Simulation summary

- In$_{4}$GaP$_{5}$ in Cm: r2SCAN+D4 calculated widest gap near the Fermi level 0.875 eV, calculated gap between filled and empty levels 0.875 eV; vs measured: Ga0.2In0.8P (alloy, F-43m): band gap = 1.54 eV (single crystal, 300 K, direct, absorption)
- Cs$_{2}$SnF$_{6}$(11-20) surface in P-3m1, thickness t = 12.6 Å: HSE06@PBE calculated smallest direct gap 7.550 eV
- TiSnS2Se2 in P2/m, sheet, 1 layer: DFT-LDA density of states within about 0.2 eV of the Fermi level 0.206 states/eV per atom
- HfN(10-10) surface in P6$_{3}$/mmc, thickness t = 5.4 Å: DFT (PBE) (remark: doubtful: it includes the strain energy of another functional's geometry) surface energy 1.97 J/m2
- stannite Cu$_{2}$CdSnS$_{4}$: PBEsol+D3(BJ) calculated widest gap near the Fermi level 0.419 eV, calculated gap between filled and empty levels 0.000 eV; vs measured: band gap = 1.45 eV
- orthorhombic Sb$_{2}$Se$_{3}$ in Pnma, $\mathrm{As_{Se}}$ center (3-fold site), 1-in-24 replacement: r2SCAN+D3(BJ) calculated widest gap near the Fermi level 0.907 eV, calculated gap between filled and empty levels 0.000 eV; vs measured: undoped Sb2Se3 (orthorhombic, Pnma): band gap = 1.2 eV
- Rh$_{2}$SiGe(010) surface in Pmc2$_{1}$, thickness t = 6.4 Å: DFT (PBEsol) surface energy 2.44 J/m2
- In$_{2}$GaAs$_{3}$ in P3m1, $\mathrm{V_{As}}$[0] center (next to 3 Ga and 1 In), 24-site supercell, all Δμ = 0 relative to the elemental phases: PET-MAD-S 1.6+D3(BJ) (machine-learned potential) formation energy 3.07 eV
- CdZnTe$_{2}$, (11-20)-oriented film, thickness ≈ 9 Å, indexed as {110} in the underlying cubic cell: DFT (PBEsol) electron affinity 3.67 eV
- Co$_{2}$Pd(100) surface in Immm, thickness t = 5.2 Å: vdW-DF net magnetic moment 1.33 μB/atom
- FeCo$_{2}$ in Cmcm: MACE-MPA-0 (machine-learned potential) volume 11.4 Å³/atom
- Ta$_{3}$Ga$_{2}$(100) surface in P4/mbm, thickness t = 3.4 Å: DFT (PBE) work function 4.43 eV
- SrCa$_{6}$Pb in P4/mmm, $\mathrm{V_{Pb}}$[0] center, 32-site supercell: DFT (PBEsol) mean outward shift of the defect site's first shell of neighbours 0.102 Å, largest shift of a host atom 0.335 Å
- Sn$_{2}$Si$_{5}$Ge$_{7}$ in Cm, $\mathrm{Al_{Si}}$ center (site 3 of 3), 1-in-10 replacement: DFT-LDA calculated gap between filled and empty levels 0.000 eV
- PtAuZn$_{2}$Ge$_{2}$ in R3m, $\mathrm{Al_{Ge}}$ center (next to 1 Au, 3 Pt and 6 Zn), 1-in-8 replacement: PET-OMat-S (machine-learned potential) substitution energy -0.69 eV
- W$_{4}$TeS$_{7}$, 2D sheet: HSE06 hybrid DFT (remark: doubtful: the step to a band edge, which was taken from another method's bands, may not hold here) calculated band gap 0.39 eV
- Ga$_{3}$P$_{2}$As(010) surface in Imm2, thickness t = 17.8 Å: HSE06@PBE electron affinity 3.92 eV
- HfNF(110) surface in F-43m, thickness t = 9.1 Å: DFT (PBEsol) surface energy 1.16 J/m2
- WSe$_{2}$, 2D sheet: HSE06 hybrid DFT electron affinity 3.21 eV
- orthorhombic Cd$_{2}$SnO$_{4}$(010) surface, thickness t = 5.0 Å: PBE+D3(BJ) electron affinity 4.70 eV
- Mo$_{2}$WFe$_{3}$Ge$_{2}$ in Pmm2: DFT (PBE) net magnetic moment 0.76 μB/atom
- Ni20B6Sn3 in Fm-3m, neutral Ni vacancy (3-fold site), 29-atom cell: r2SCAN meta-GGA calculated gap between filled and empty levels 0.000 eV
- rhombohedral ScF$_{3}$ in R-3c: DFT (PBE) formation energy -3.97 eV/atom; vs measured: ScF3 (Pm-3m): formation enthalpy = -1658 kJ/mol, or -4.296 eV/atom (298 K)
- Ba$_{2}$SO$_{5}$ in C2/m: DFT (PBE) mean electron effective mass 0.51 m_e